Within r²SCAN, NiSi2 [I4/mcm] ((001) biaxial strain, ε∥ = +2.4%, ε⊥ = 0) is found to have a calculated band gap of 0.0 eV.

Within rev-vdW-DF2, Ge2SbS2I3 [Cmcm] is found to have a calculated band gap of 0.7 eV.

Within HSE06@PBE, ordered Ga0.5Al0.5Sb [P3m1] (+0.5% uniaxial strain parallel to [1-100]) is found to have a calculated band gap of 0.8 eV.

Experimentally, SrRuO3 (Pnma) has a band gap of 0 eV (a metal, no gap). Within AM05, cubic SrRuO3 [Pm-3m] is found to have a calculated band gap of 0.0 eV.

Mg2AsI [P3m1] was studied in LDA, where its calculated band gap equals 1.4 eV.

Within r²SCAN, ordered Cd0.5Hg0.5O [P3m1] is found to have a calculated band gap of 0.0 eV.

Ga8Se7S [Cm] was studied in vdW-DF, where its calculated band gap equals 1.0 eV.

Within rSCAN, ordered Ba1.5Sr0.5TiO4 [Amm2] (lattice fixed to that of Ba3SrZr2O8) is found to have a calculated band gap of 2.1 eV.

Rb2PbO3 [Cmc21] ((001) biaxial strain, ε = -3%) was studied in mBJ, where its calculated band gap equals 2.6 eV.

Within BLYP, FeRhPd2 [Fm-3m] is found to have a calculated band gap of 0.0 eV.

CsKCdSe2 [P-4m2] (lattice fixed to that of CsKMgSe2) was studied in HSE06@PBE, where its calculated band gap equals 1.9 eV.

In experiments on PbSnO3 (Fd-3m), the band gap is 2.8 eV (powder, UV-vis diffuse reflectance). Within GW (G0W0 from PBE), cubic perovskite PbSnO3 is found to have a calculated band gap of 3.1 eV.

Within LAK, AlB3Sb4 [C2/m] is found to have a calculated band gap of 0.0 eV.

Within optB88-vdW, Fe2GeC4 [Fd-3m] is found to have a calculated band gap of 0.0 eV.

ZnBiF6 [R-3] (-2.4% uniaxial strain parallel to [0001]) was studied in PBEsol, where its calculated band gap equals 0.0 eV.

Within PBE0@PBE, Y2InN3 [C2/m] is found to have a calculated band gap of 3.3 eV.

Mo2TaN3 [P-3m1] (external pressure of 1.5 GPa) was studied in WC, where its calculated band gap equals 0.0 eV.

Experimentally, ZrSiO4 (I41/amd) has a band gap of 6.5 eV (body-centred tetragonal, approximate). Within HSE06, zircon (ZrSiO4) is found to have a calculated band gap of 6.6 eV.

Within B3LYP, LaN3O6 [R3m] ((0001) biaxial strain, ε = -2.4%) is found to have a calculated band gap of 4.5 eV.

When unstrained Li2GeO3 (Cmc21) is measured, the optical gap is 6.0 eV. Li2GeO3 [Cmc21] (+0.5% biaxial strain in the (010) plane) was studied in HSE06@PBE, where its calculated band gap equals 5.4 eV.

Experiment gives HfN (Fm-3m) at ambient pressure a band gap of 0 eV (a metal, no gap). Within PBEsol+SOC, rock-salt HfN (external pressure of 2 GPa) is found to have a calculated band gap of 0.0 eV.

Within GFN1-xTB (tight binding), SnSi5Ge6 [Pm] (+1.6% [100] uniaxial strain, lateral dimensions fixed) is found to have a calculated band gap of 0.3 eV.

Within LDA, ScNaH2F2 [R3m] is found to have a calculated band gap of 3.0 eV.

Within revPBE, Y2CaSe4 [Fd-3m] is found to have a calculated band gap of 2.2 eV.